Simulation summary

At the r2SCAN level, HfTi5N4 (space group C2/m) shows a cell volume per atom of 11.8 Å^3/atom. At the r2SCAN level, CaRb$_2$SiO$_4$ (space group #29) shows a cell volume per atom of 17.7 Å^3/atom. At the r2SCAN level, FeCoP2 (space group P21/m) shows a cell volume per atom of 11.2 Å^3/atom. According to r²SCAN+rVV10, GaIn$_4$Pd$_3$Cs$_3$ (space group #187) has a cell volume per atom of 41.1 Å^3/atom. At the r²SCAN+rVV10 level, AgCuPt$_2$Sr$_5$Sb$_4$Cl$_2$ (space group #10) shows a cell volume per atom of 27.0 Å^3/atom. According to r2SCAN, HfMgF$_6$ (space group #225) has a cell volume per atom of 15.7 Å^3/atom. At the r2SCAN level, BaNaSb (space group #189) shows a cell volume per atom of 35.5 Å^3/atom. At the r²SCAN+rVV10 level, BiAu$_2$Ba$_2$ (space group #71) shows a cell volume per atom of 30.9 Å^3/atom. At the HSE06 level, Pd$_6$AsS (space group #26) shows a cell volume per atom of 15.7 Å^3/atom. According to r2SCAN, La3Co (space group Pnma) has a cell volume per atom of 29.9 Å^3/atom. Experiment gives HgF2 (Fm-3m) a volume of 14.17 Å³/atom (diffraction). According to r²SCAN+D4, HgF$_2$ (space group #164) has a cell volume per atom of 14.5 Å^3/atom. According to r2SCAN, Sn$_3$ZnAg$_7$GdTe$_4$Se$_8$ (space group #1) has a cell volume per atom of 29.0 Å^3/atom.